Computed values

We ran r2SCAN meta-GGA on MnNiGe (manganese nickel germanide) [P63/mmc, hexagonal] (udud magnetic order) and found that its max. atomic spin moment ms is 3.732 μ_B.

When Y2CoWO6 (yttrium cobalt tungsten oxide) [R-3, rhombohedral] (in the Y2CoCrO6 lattice) is calculated with DFT (PBEsol), the max. atomic spin moment ms is 1.667 μ_B.

When H8Ni3P2O12 [P21/c] is calculated with r2SCAN meta-GGA, the max. atomic spin moment ms is 1.721 μ_B.

We ran r2SCAN meta-GGA on K2Fe2Si2O7 [P-31m, trigonal] and found that its max. atomic spin moment ms is 3.670 μ_B.

When Ba2MnMoO6 (barium manganese molybdenum oxide) [I4/m, tetragonal] (in the Sr2MnMoO6 lattice) is calculated with HSE06 hybrid DFT (remark: doubtful), the max. atomic spin moment ms is 2.487 μ_B. Experiment gives unstrained Ba2MnMoO6 (Fm-3m) an ordered moment of 3.87 μB (for Mn, 1.5 K, neutron powder diffraction).

We ran M05-2X on Ba2LaRuO6 (barium lanthanum ruthenium oxide) [P-1, triclinic] and found that its max. atomic spin moment ms is 2.396 μ_B. Experimentally, it has an ordered moment of 1.96 μB (powder, for Ru, neutron diffraction).

We ran r2SCAN meta-GGA on CrNiF6 (chromium nickel fluoride) [R-3, rhombohedral] ((0001) in-plane biaxial strain of -1%) and found that its max. atomic spin moment ms is 1.824 μ_B, its E(ε) − E(0) is 0.385 meV/atom and its average in-plane stress (σxx + σyy)/2 (tensile > 0) is -0.564 GPa.

When Y2GdScS6 (yttrium gadolinium scandium sulfide) [C2/m, monoclinic] is calculated with HSE06 hybrid DFT, the max. atomic spin moment ms is 6.862 μ_B.

When GdSBr [P4/nmm, tetragonal] is calculated with TASK, the max. atomic spin moment ms is 6.775 μ_B.

When LiNi2Ga3O8 [Cm] is calculated with r2SCAN meta-GGA, the max. atomic spin moment ms is 1.710 μ_B.

When C10H2CuF12O4 [P-1] is calculated with r2SCAN+D3(BJ)-ATM, the max. atomic spin moment ms is 0.660 μ_B.

When MnIrO4 (manganese iridium oxide) [Pmc21, orthorhombic] is calculated with HSE06+D3(BJ) (remark: doubtful), the max. atomic spin moment ms is 3.255 μ_B.

When VHfS4 (vanadium hafnium sulfide) [I-4, tetragonal] (magnetic moments reversed on every other (001) plane) is calculated with HSE06 hybrid DFT, the max. atomic spin moment ms is 1.020 μ_B.

When KNaPuCl6 (potassium sodium plutonium chloride) [Cm, monoclinic] ((001) in-plane biaxial strain of +2%) is calculated with r2SCAN meta-GGA, the max. atomic spin moment ms is 4.330 μ_B.

When MnGa2Se4 (manganese gallium selenide) [I-4, tetragonal] (uniaxially strained by -0.5% along [001]) is calculated with DFT-LDA, the max. atomic spin moment ms is 4.242 μ_B. In experiments on unstrained MnGa2Se4 (I-4), the ordered moment is 4.8 μB (for Mn, neutron powder diffraction at 4.2 and 3 K).

We ran r2SCAN meta-GGA on ScHfCoZn intermetallic [P4mm, tetragonal] (in the ferromagnetic phase) (remark: doubtful) and found that its max. atomic spin moment ms is 1.302 μ_B.

We ran r2SCAN meta-GGA on BaSrCrSnO6 [F-43m, cubic] ((001) in-plane biaxial strain of -3%) and found that its max. atomic spin moment ms is 1.930 μ_B, its E(ε) − E(0) is 17.81 meV/atom and its average in-plane stress (σxx + σyy)/2 (tensile > 0) is -10.67 GPa.

We ran r2SCAN meta-GGA on CsRb2RhO4 [I-4m2] (-3% uniaxial strain along [001]) and found that its max. atomic spin moment ms is 0.928 μ_B, its E(ε) − E(0) is 2.279 meV/atom and its σ (uniaxial, tension positive) is -1.050 GPa.

When V2MoTe6 (vanadium molybdenum telluride) [P-6m2, hexagonal] is calculated with HSE06 hybrid DFT, the max. atomic spin moment ms is 1.475 μ_B.

We ran HISS on TaNb2Cr2N5 (tantalum niobium chromium nitride) [Imm2, orthorhombic] (5 GPa) and found that its max. atomic spin moment ms is 2.604 μ_B.

We ran HSE06 hybrid DFT on AgLiMnAsTe4 [I-4, tetragonal] and found that its max. atomic spin moment ms is 4.391 μ_B.

We ran HSE06 hybrid DFT on Tm2O2S [P-3m1] and found that its max. atomic spin moment ms is 1.957 μ_B.

We ran LDA+U on Li2InNiF8 (lithium indium nickel fluoride) [Cmmm, orthorhombic] and found that its max. atomic spin moment ms is 2.294 μ_B.

We ran M08-HX on RbMgCrCl6 (rubidium magnesium chromium chloride) [P312, trigonal] (in the RbMgCrBr6 lattice) and found that its max. atomic spin moment ms is 3.098 μ_B.

We ran rMS-RPBEl on Mg2MnCl6 (magnesium manganese chloride) [C2/m, monoclinic] (in the ferromagnetic phase) and found that its max. atomic spin moment ms is 4.526 μ_B.

We ran HSE06 hybrid DFT on wolframite-type NiMoO4 (uniaxially strained by +1.6% along [010]) and found that its max. atomic spin moment ms is 1.734 μ_B, its E(ε) − E(0) is 1.292 meV/atom and its σ (uniaxial, tension positive) is 2.603 GPa. Measurements on unstrained NiMoO4 (C2/m) find an ordered moment of 1.45 μB (for Ni, 1.5 K, neutron powder diffraction).

We ran OFR2 on CsCr5S8 (cesium chromium sulfide) [C2/m, monoclinic] (0.5 GPa) and found that its max. atomic spin moment ms is 2.987 μ_B.

When Ba2FePbF6 (barium iron lead fluoride) [P4/mmm, tetragonal] is calculated with HSE06 hybrid DFT, the max. atomic spin moment ms is 3.456 μ_B.

We ran SOGGA on NiB2O4 [C2/c, monoclinic] (AFM ↑↑↓↓) and found that its max. atomic spin moment ms is 1.585 μ_B and its energy relative to the FM-initialized state is -0.094 meV per Ni atom.

When In2VF6 (indium vanadium fluoride) [C2/m, monoclinic] (in the ferromagnetic phase) is calculated with HSE06 hybrid DFT, the max. atomic spin moment ms is 1.021 μ_B.

When Tl2MnSnTe4 (thallium manganese tin telluride) [I-42m, tetragonal] ((001) in-plane biaxial strain of +2%) is calculated with MN15-L, the max. atomic spin moment ms is 4.610 μ_B.

When H4FeNBr3 [P63, hexagonal] is calculated with PBEsol+SOC, the max. atomic spin moment ms is 3.454 μ_B and the magnitude of the largest atomic orbital magnetic moment is 0.295 μ_B.